[PET-OMAD-S (machine-learned potential)] Ta2Co (space group I4/mcm), -1% biaxial strain in the (001) plane: mean atomic volume = 14.9 Å3/atom; vs lab value: unstrained Ta2Co (I4/mcm): volume = 15.49 Å³/atom (diffraction)
[DFT-PBEsol] SrCu₂Al₃ (space group P6/mmm): mean atomic volume = 17.6 Å3/atom
[r²SCAN+SOC] CsRbThGeS4 (space group P2/m): mean atomic volume = 29.4 Å3/atom
[DFT-r2SCAN] WN (space group P6₃/mmc): mean atomic volume = 10.0 Å3/atom; vs lab value: WN (P-6m2): volume = 10.23 Å³/atom (diffraction)